{"compound": "PbS", "space_group": "P213", "method": "a learned potential, harmonic, on a structure that the potential relaxed and DFT didn't", "MLIP-predicted lowest ω_opt(Γ) (< 0 if imaginary) [cm-1]": 8, "ML-potential frequency of the top Gamma-point phonon excluding the LO shift [cm-1]": 263, "phonon ω_min over cell-doubling q (ML potential, < 0 if imaginary) [cm-1]": 10, "wavenumber of the largest imaginary mode from a machine-learned force field (written as negative, 0 if absent) [cm-1]": 0, "highest phonon frequency from a machine-learned interatomic potential [cm-1]": 265, "first moment of the normalised phonon DOS from a machine-learned potential [cm-1]": 128, "lab value": "PbS (Fm-3m): highest zone-centre phonon = 65.04 cm⁻¹ (300 K, zone-centre TO phonon)"}
{"compound": "CuHgSCl", "space_group": "P2/m", "method": "PET-MAD, harmonic, on a structure that the potential relaxed and DFT didn't", "MLIP-predicted lowest ω_opt(Γ) (< 0 if imaginary) [cm-1]": 25, "ML-potential frequency of the top Gamma-point phonon excluding the LO shift [cm-1]": 343, "phonon ω_min over cell-doubling q (ML potential, < 0 if imaginary) [cm-1]": 16, "wavenumber of the largest imaginary mode from a machine-learned force field (written as negative, 0 if absent) [cm-1]": 0, "highest phonon frequency from a machine-learned interatomic potential [cm-1]": 346, "first moment of the normalised phonon DOS from a machine-learned potential [cm-1]": 147}